DFT results

orthorhombic germanium monosulfide in Pnma, atomically thin sheet, 4L by rVV10 => EA 3.65 eV; vs measured: GeS (Pnma): electron affinity 4.11 eV (photoemission ionisation energy minus band gap)
perovskite potassium tantalate, nitrogen-on-oxygen substitution (N_{O}), dopant: N, 16.7% by AM05 => net spin magnetic moment per cell 1 μ_B, largest atomic spin magnetic moment 0.570 μ_B
orthorhombic HfSn₃O₈ in Immm by r2SCAN meta-GGA => average volume per atom 12.2 Å3/atom
rutile-type ruthenium dioxide (100) surface, 4.5-Å-thick slab by DFT (PBEsol) => electronic density of states near the Fermi level (within about 0.2 eV) 0.935 states/eV per atom
trigonal ordered MoS₀.₂₅SeTe₀.₇₅ in P3m1, neutral selenium antisite on the tellurium site (Se_{Te}) (site 1 of 3), vs. pure elements, 48 atoms/cell by r2SCAN+rVV10 (remark: doubtful: it includes the strain energy of another functional's geometry) => formation energy -0.84 eV
rutile GeO2 in P42/mnm, (101) surface, 7.3 Å film by DFT (PBE) => IP 7.34 eV
HfTaSe4, Cl substituting for Se (next to 1 Hf and 2 Ta) in a sheet, 12.5% Cl by DFT (PBE) => electronic density of states near the Fermi level (within about 0.4 eV) 0.391 states/eV per atom
rutile tin dioxide by revPBE+D3(BJ) => computed smallest direct gap 0.486 eV; vs measured: band gap 3.64 eV